Computed values

Measurements on undoped Ag2 Ba1 Ge1 S4 (tetragonal, I-42m) find a band gap of 2.12 eV. According to HSE, a neutral Ag-on-Ba antisite defect in Ag2 Ba1 Ge1 S4 in I222 (32-atom cell) has a computed widest gap near the Fermi level of 1.605 eV and a computed gap between filled and empty levels of 0.000 eV. According to HSE, a neutral Br interstitial in Rb4AuBr3 in Cmmm (32-atom cell) has a computed widest gap near the Fermi level of 1.961 eV, a computed gap between filled and empty levels of 1.198 eV, a net spin moment of the cell of 1 μB and a largest spin moment on one atom of 0.174 μB. According to GW (G₀W₀@r2SCAN), Ga substituting for V in wolframite-type InVO4 in P2/c (1 in 4) (remark: doubtful) has a computed widest gap near the Fermi level of 2.159 eV. At the HSE level, Br4 In1 Rb1 Tl2 in P2/m shows a computed widest gap near the Fermi level of 2.680 eV and a computed gap between filled and empty levels of 2.680 eV. Measurements on CuSbS2 (Pnma) find a band gap of 1.4 eV (powder, diffuse reflectance). At the HSE level, chalcostibite copper antimony disulphide shows a computed widest gap near the Fermi level of 1.692 eV and a computed gap between filled and empty levels of 1.692 eV. At the r2SCAN0 level, a neutral H monovacancy (site 2 of 3) in H6 K1 Mg2 Rb1 in P4/mmm (40-atom cell) shows a computed widest gap near the Fermi level of 2.284 eV, a computed gap between filled and empty levels of 2.042 eV, a net spin moment of the cell of 1 μB and a largest spin moment on one atom of 0.027 μB. According to r2SCAN+rVV10, a neutral Li interstitial in HfTi2O6 in P1 (36-atom cell) has a computed widest gap near the Fermi level of 2.627 eV and a computed gap between filled and empty levels of 0.316 eV. At the HSE level, a P dopant on an As site in Al1 As1 Ga1 Sb1 in P4̄m2 (1 in 8) shows a computed widest gap near the Fermi level of 1.188 eV and a computed gap between filled and empty levels of 1.188 eV. At the TPSSh level, a W dopant on a Sb site in Bi1 Ca2 O6 Sb1 in R3̄ (1 in 4) (remark: doubtful: the moment doesn't fit the electron count, so bands are partly filled on this k-mesh) shows a computed widest gap near the Fermi level of 2.252 eV, a computed gap between filled and empty levels of 0.000 eV, a net spin moment of the cell of 0.500 μB and a largest spin moment on one atom of 0.316 μB. At the HSE03 level, I6 In1 Na2 Y1 in R3 shows a computed widest gap near the Fermi level of 3.213 eV and a computed gap between filled and empty levels of 3.213 eV. According to DD-RSH-CAM, ordered Mg₀.₅Zn₀.₅Se in Pmc2₁ has a computed widest gap near the Fermi level of 3.703 eV and a computed gap between filled and empty levels of 3.703 eV. At the HSE level, a neutral Se vacancy (next to 3 Cd and 1 Mg) in MgCdSSe in Cm (36-atom cell) shows a computed widest gap near the Fermi level of 2.458 eV and a computed gap between filled and empty levels of 2.458 eV. According to HSE, a neutral Zn interstitial in HgZn5Se6 in R3 (24-atom cell) has a computed widest gap near the Fermi level of 1.154 eV and a computed gap between filled and empty levels of 1.154 eV. Measurements on BiNbO4 (P-1) find an optical gap of 3.36 eV (at an unstated temperature, by diffuse reflectance, on a polycrystal). At the r2SCAN+rVV10 level, a Fe dopant on a Bi site (7-fold site) in β-bismuth orthoniobate (1 in 4) shows a computed widest gap near the Fermi level of 1.740 eV and a computed gap between filled and empty levels of 1.740 eV. According to HSE06+D3(BJ), an Al dopant on a Sn site (site 3 of 5) in Cd1 O6 Sn5 in P1 (1 in 15) has a computed widest gap near the Fermi level of 0.792 eV and a computed gap between filled and empty levels of 0.000 eV. At the HSE level, Y substituting for Ca in CaZr2TeO8 in Cmmm (1 in 4) shows a computed widest gap near the Fermi level of 3.176 eV and a computed gap between filled and empty levels of 0.000 eV. According to HSEsol, a neutral O monovacancy (site 3 of 3) in O5 Y2 Zr1 in C2/c (32-atom cell) has a computed widest gap near the Fermi level of 3.645 eV and a computed gap between filled and empty levels of 2.146 eV. According to GW (G₀W₀@r2SCAN), a C dopant on a Si site in Ge5 Si1 in P2/m (1 in 8) has a computed widest gap near the Fermi level of 0.772 eV and a computed gap between filled and empty levels of 0.772 eV. According to HSE, a Si dopant on an Al site in ordered In₀.₅Al₀.₅As in P3m1 (1 in 9) has a computed widest gap near the Fermi level of 0.933 eV and a computed gap between filled and empty levels of 0.000 eV. Measurements on undoped As2Se3 (P21/c) find a band gap of 1.99 eV (single crystal, 10 K, electroabsorption). According to optB88-vdW, a Ti dopant on an As site (6-fold site) in arsenic(III) selenide in C2/m (12.5% Ti) (remark: doubtful: the moment doesn't fit the electron count, so bands are partly filled on this k-mesh) has a computed widest gap near the Fermi level of 0.714 eV and a computed gap between filled and empty levels of 0.000 eV. According to HSE, Al7 As4 Ga1 P4 in Cm has a computed widest gap near the Fermi level of 2.102 eV and a computed gap between filled and empty levels of 2.102 eV. At the B3LYP level, As2 Ga1 In3 P2 in R3m (remark: doubtful: the k-mesh, or the interpolation on it, may be too coarse) shows a computed widest gap near the Fermi level of 0.623 eV and a computed gap between filled and empty levels of 0.623 eV. When S (Fddd) is measured, the band gap is 2.5 eV. According to ωB97X, sulphur in P3₂ has a computed widest gap near the Fermi level of 7.960 eV and a computed gap between filled and empty levels of 7.960 eV. At the HSE level, a neutral Mg-on-Cd antisite in MgCdTe2 in Pmn21 (32-atom cell) shows a computed widest gap near the Fermi level of 2.395 eV and a computed gap between filled and empty levels of 2.395 eV. At the HSE level, an Ag dopant on a Cd site in As3 Cd2 P1 Si2 in C2 (1 in 8) shows a computed widest gap near the Fermi level of 1.563 eV and a computed gap between filled and empty levels of 0.000 eV. According to GGA-PBEsol, a Cl dopant on an O site (site 2 of 3) in Mo1 O5 Zr1 in C2/c (1 in 20) (remark: doubtful: it relaxed to a cell whose proportions differ from the given one's by over 8%) has a computed widest gap near the Fermi level of 2.102 eV and a computed gap between filled and empty levels of 0.159 eV. At the GGA-PBEsol level, Ca1 Sn1 Sr2 Te4 in P2/m shows a computed widest gap near the Fermi level of 1.566 eV and a computed gap between filled and empty levels of 1.566 eV. In the lab, Ag2HgI4 (I-4) shows a band gap of 2.45 eV (nanostructure, diffuse reflectance). According to HSE, a Zn dopant on a Hg site in silver tetraiodomercurate(II) in I4̄2m (1 in 8) has a computed widest gap near the Fermi level of 2.415 eV and a computed gap between filled and empty levels of 2.415 eV. According to HSE, a neutral Ir monovacancy in Cl6 Ir1 Li1 Na2 in R3 (40-atom cell) has a computed widest gap near the Fermi level of 2.224 eV, a net spin moment of the cell of 3 μB and a largest spin moment on one atom of 0.517 μB. At the r2SCAN+D3(BJ)-ATM level, Ca substituting for Sr in SrBi2O4 in C2/m (1 in 4) shows a computed widest gap near the Fermi level of 3.114 eV and a computed gap between filled and empty levels of 3.114 eV. According to GW (G₀W₀@r2SCAN), a neutral O monovacancy in calcium tungsten oxide in C2/c (24-atom cell) (remark: doubtful) has a computed widest gap near the Fermi level of 3.485 eV. At the GGA-PBEsol level, a Bi dopant on a Ti site in B2 O6 Sn1 Ti1 in R3̄ (1 in 4) (remark: doubtful: the cells may differ in a second way, such as a distortion that only some of them made, so their differences needn't come from the stated change) shows a computed widest gap near the Fermi level of 1.095 eV and a computed gap between filled and empty levels of 0.190 eV.